DFT results

Calculations on orthorhombic Ba2LaCu3O7 ((001) biaxial strain, ε = -1.5%) with PET-OMat-S (machine-learned potential) yield an elastic strain energy of 4.972 meV atom⁻¹ and an average in-plane stress (tensile positive) of -3.847 GPa. Calculations on CdSnPbCl6 [#149] with r2SCAN yield a calculated minimum vertical band gap of 2.191 eV. With optB88-vdW, we obtain for CO2 [#180] (6 GPa) an average volume per atom of 8.1 Å^3/atom. Experiment gives CO2 (Pa-3) at ambient pressure a volume of 14.82 Å³/atom (150 K, diffraction). With vdW-DF-cx, we obtain for ordered Sr0.5Ca0.5RuO3 [#123] (remark: doubtful) a ΔEf of -1.97 eV per atom. With PBE, we obtain for Ge5SiN8 [F-43m] an average volume per atom of 9.9 Å^3/atom. With PET-OMAD-S (machine-learned potential), we obtain for hexagonal Na3P [#194] a G_Hill of 14.62 GPa, an isotropic Young's modulus in the Voigt–Reuss–Hill (VRH) scheme of 36.58 GPa, an elastic modulus C11 of 48.01 GPa, an elastic modulus C12 of 20.39 GPa, an elastic modulus C13 of 6.09 GPa and an elastic modulus C33 of 59.72 GPa. Calculations on MgCdScGa3O8 [#160] with PBEsol yield an electron effective mass of 0.27 mₑ. Calculations on rock-salt PbS (initial structure: rock salt) with PBEsol yield an a of 5.903 angstrom, a density ρ of 7.725 g/cm^3, an average nearest-neighbor distance of 2.952 angstrom and a minimum distance from Pb to any other atom of 2.952 angstrom. Experiment gives it a = 5.93 Å (powder X-ray diffraction) and a density of 7500 kg/m³, or 7.5 g/cm³ (cubic, 299 K). Calculations on ordered GaP0.5Sb0.5 [#115] with PET-OMat-S (machine-learned potential) yield a bulk modulus B of 56 GPa. Calculations on ScB3N4 [#25] with rev-vdW-DF2 yield a ΔEf of -0.54 eV per atom. Calculations on InS [#225] with PET-OMat-S (machine-learned potential) yield an average volume per atom of 23.0 Å^3/atom. In experiments on InS (Pnnm), the volume is 23.29 Å³/atom (diffraction). Calculations on Rb2Au2Zr2PN3 [Fmm2] with HSE06@PBE yield a calculated energy gap of 1.09 eV.